Experimentally, SnSSe (alloy, P-3m1) has a band gap of 1.59 eV (nanostructure, diffuse reflectance).
Q: What does rev-vdW-DF2 give for a 2D slab of SnSSe (space group P3m1, No. 156) (3-layer)?
A: The computed band gap is 0.74 eV.

Task: estimate the MACE-MPA-0+D3(BJ) (machine-learned potential) result for BiSbTe3 (space group R3m).
Answer: volume 32.7 Å³ per atom

Task: estimate the PBEsol result for MnRuP$_{2}$(1 0 0) surface (space group Pmn2$_{1}$, No. 31) (7.4-Å-thick slab) (remark: doubtful).
Answer: density of states within about 0.2 eV of the Fermi level 0.989 states/eV per atom

Task: estimate the PBEsol+D3(BJ) result for a sheet of GeAsSe (space group Pnna) (2 layers).
Answer: computed band gap 1.72 eV